How well do first-principles methods describe BaSi2O2N2 (Pbcn)?

Volume
- calculated, r2SCAN: 13.27 Å³/atom
- calculated, r2SCAN+rVV10: 13.1 Å³/atom
- expt.: 13.27 Å³/atom (diffraction)